Compound; Space group; System; lab value; Functional; Remark; Result
HfTa2O7; Pa-3; -; -; HSE06; -; calculated band gap 5.84 eV
ZrPtGeSi; Pmn2_1; -; -; HSE06; -; volume 16.8 Å³/atom
LaAu2Al; R-3m; -; -; PBEsol; -; elastic Debye temperature 192.9 K
rock-salt yttrium(III) nitride; -; +1% biaxial strain in the (001) plane; -; PBEsol; without LO-TO splitting; highest zone-center phonon 224 cm-1
Sc4Te5S; P-1; -; -; PET-OMAD-S (machine-learned potential); -; formation energy -1.31 eV/atom
Al2In2N2PAs; Pmm2; +2% biaxial strain in the (100) plane, other dimensions held; -; HSE06; without LO-TO splitting; highest zone-center phonon 522 cm-1
TaNb2Co2Mo; Cmmm; on the lattice of TaNb2W2Mo; -; PBEsol+SOC; -; calculated band gap 0.00 eV
silver thioaluminate; P4_2/m; -; AgAlS2 (P3m1): volume = 18.14 Å³/atom (diffraction); r2SCAN0; -; volume 28.2 Å³/atom
Cd4HgS5; R3m; -; -; HSE06; -; calculated smallest direct gap 1.520 eV
cadmium(II) selenide; Fm-3m; -2.4% biaxial strain in the (110) plane; unstrained CdSe (wurtzite, P63mc): band gap = 1.73 eV; HSE06; doubtful; calculated band gap 0.40 eV
anti-Ruddlesden-Popper Ca4Sb2O; -; -; volume = 25.53 Å³/atom (diffraction); SG4; -; volume 25.0 Å³/atom
PbLaKSeTe2; Cmcm; -; -; MACE-MPA-0 (machine-learned potential); without LO-TO splitting; highest zone-center phonon 138 cm-1
orthorhombic NiGe; Pnma; +2% uniaxial strain along [001]; unstrained NiGe (Pnma): volume = 13.40 Å³/atom (diffraction); PET-OMAD-S (machine-learned potential); -; volume 13.2 Å³/atom
Hf5BN4; I4/m; at 6 GPa; -; PBEsol; without LO-TO splitting; highest zone-center phonon 698 cm-1
In4HgSeTe2; P2/m; at 4 GPa; -; HSE06; -; calculated band gap 0.00 eV
CdZn7Te8; P3m1; -; -; r2SCAN+D3(BJ); -; volume 28.8 Å³/atom
BaGaAlSe4; P4/nbm; -; -; MS0; -; hole mass (harmonic mean over directions) 0.679 m_e
c-boron nitride; -; +2.4% biaxial strain in the (110) plane; unstrained BN (zinc blende, F-43m): band gap = 6.1 eV (indirect); HSE06; -; calculated band gap 5.68 eV
NbCo2Zn; Fm-3m; +1.2% biaxial strain in the (001) plane; -; LDA; -; "density of states within about 0.2 eV of the Fermi level 0.941 states/eV per atom; mean Fermi velocity 2.185 10⁵ m/s; largest spin moment on one atom 0.000 μB"
In4AlP5; I-4m2; -; -; GFN1-xTB (tight binding); -; volume 25.4 Å³/atom
CuMn2InS4; I-42m; on the lattice of CuMn2InSe4; -; r²SCAN; -; largest spin moment on one atom 4.458 μB
lead(II) zirconate; P2_1/m; -; -; r²SCAN; -; mean distance from Zr to its 5 nearest neighbours 2.123 Å
Lu4NO3; Pm-3m; -; -; HSE12s+SOC; -; volume 12.9 Å³/atom
B2 ruthenium monoaluminide; Pm-3m; +4.5% shear strain between [001] and [110]; -; PBEsol; -; "density of states within about 0.2 eV of the Fermi level 0.777 states/eV per atom; mean Fermi velocity 5.621 10⁵ m/s; energy relative to the unstrained cell 11.45 meV/atom; shear stress 6.215 GPa"
LiYSSe; R3m; -; -; LDA; -; formation energy -1.88 eV/atom
Rb4BeAs2; R-3m; -; -; PBEsol; -; calculated smallest direct gap 0.895 eV
Ga3Al2N4P; R3m; -1% biaxial strain in the (10-10) plane; -; HSE12; -; volume 12.2 Å³/atom
beta-divanadium pentoxide; -; -; -; PBEsol+DMFT; -; "largest lasting moment of a d shell in the paramagnet 0.061 μB; largest instantaneous moment of a d shell 1.463 μB"
Hf2ZrLiN; P4/mmm; -; -; HSE06; -; formation energy -0.55 eV/atom
Zr2TiS3H3I3; Cm; on the lattice of Zr2TiS3H3Br3; -; HSE06+D3(BJ); -; calculated smallest direct gap 2.349 eV
MgPt2Si; I4/mmm; on the lattice of MgPt2Ga; -; AM05+SOC; -; "density of states within about 0.2 eV of the Fermi level 0.700 states/eV per atom; mean Fermi velocity 3.862 10⁵ m/s"
CaLaPt2As2; P-3m1; -; -; optB88-vdW; -; lowest optical phonon at the zone centre (negative if imaginary) 27.98 cm⁻¹